Computed values

Within an optimally tuned hybrid with spin-orbit coupling, AgAlTe2 (silver aluminum telluride) (I-42d) is found to have a calculated band gap of 2.34 eV. Measurements on it find a band gap of 2.27 eV.
Hf2Zr2O (Cmce) was studied in DFT-r2SCAN, where its calculated band gap equals 0.00 eV.
Within DFT-r2SCAN, Hf2ZrAlN (Cmcm) is found to have a calculated band gap of 0.00 eV.
Within DFT-HSE06, MgZn3O4 (P-43m) is found to have a calculated band gap of 3.06 eV. As measured, MgZn3O4 (alloy, P63mc) has a band gap of 3.83 eV (film, optical absorption).
Within DFT-r2SCAN, Tm3GaN (Pm-3m) (remark: 4f levels left out) is found to have a calculated band gap of 0.00 eV.
Within r²SCAN+rVV10, BaZnOS (barium zinc oxysulfide) (Cmcm) is found to have a calculated band gap of 2.62 eV. As measured, BaZnOS (Cmcm) has a band gap of 3.9 eV (powder, diffuse reflectance).
Ag2ZrF7 (C2/c) was studied in DFT-HSE06, where its calculated band gap equals 0.75 eV.
Within r²SCANh, SrZn2O3 (Cmc2_1) is found to have a calculated band gap of 3.00 eV.
SnSi3 (P-4m2) was studied in r²SCAN+rVV10, where its calculated band gap equals 0.34 eV.
Within DFT-r2SCAN, Ca3MgH2 (Cmcm) is found to have a calculated band gap of 0.00 eV.
Ba4Zr3O10 (I4/mmm) was studied in DFT-HSE06, where its calculated band gap equals 4.69 eV.
Within DFT-HSE06, TlCu2Se3 (Cc) is found to have a calculated band gap of 0.00 eV.
CaV2(PO4)2F2 (C2) was studied in r²SCAN+U, where its calculated band gap equals 1.73 eV.
antifluorite Rb2O (Fm-3m) was studied in DFT-HSE06, where its calculated band gap equals 2.78 eV.
BaZr(BO3)2 (barium zirconium borate) (R-3c) was studied in DD-r²SCANH with spin-orbit coupling, where its calculated band gap equals 7.76 eV.
Within r²SCAN+rVV10, HfMo2O8 (C2/m) is found to have a calculated band gap of 3.41 eV.
SrAgTeF (P4/nmm) was studied in G0W0 with spin-orbit coupling, where its calculated band gap equals 2.45 eV.
Within r²SCAN+rVV10, ZnSbAs (R3m) is found to have a calculated band gap of 0.00 eV.
Within DFT-HSE06, NaAlSnS4 (I-4) is found to have a calculated band gap of 3.88 eV.
Within DFT-HSE06, ZnSnN2 (zinc tin nitride) (P3m1) is found to have a calculated band gap of 1.71 eV.
SrCaCd2O4 (Cmmm) was studied in DFT-HSE06, where its calculated band gap equals 1.54 eV.
Within DFT-HSE06, NdGaTe2 (P2_1/m) (remark: 4f levels left out) is found to have a calculated band gap of 1.28 eV.
chalcopyrite copper gallium diselenide (I-42d) was studied in DFT-HSE06, where its calculated band gap equals 1.36 eV. Experimentally, it has a band gap of 1.68 eV (chalcopyrite, 300 K).
Within DFT-HSE06, Ca14HgZnO16 (P4/mmm) is found to have a calculated band gap of 2.77 eV.
InAlTe2 (I4/mcm) was studied in DFT-HSE06, where its calculated band gap equals 0.27 eV.
FeZrSbO6 (P2_1/c) was studied in DFT-r2SCAN, where its calculated band gap equals 2.04 eV.
Ge5Te6 (C2/c) was studied in HSEsol, where its calculated band gap equals 0.18 eV.
Within DD-r²SCANH with spin-orbit coupling, YInO3 (yttrium indium oxide) (Pnma) is found to have a calculated band gap of 5.32 eV. When YInO3 (P63cm) is measured, the band gap is 3.8 eV (powder, diffuse reflectance edge).
Within DFT-r2SCAN, NbRh7 (Fm-3m) is found to have a calculated band gap of 0.00 eV.
In2BiSe (I4_1/amd) was studied in DFT-HSE06, where its calculated band gap equals 0.00 eV.
PtIrTe3 (R-3m) was studied in r²SCAN+rVV10, where its calculated band gap equals 0.00 eV.
Within HSE06+D3, Tm3Al5O12 (thulium aluminum garnet) (Ia-3d) (remark: 4f levels left out) is found to have a calculated band gap of 6.59 eV.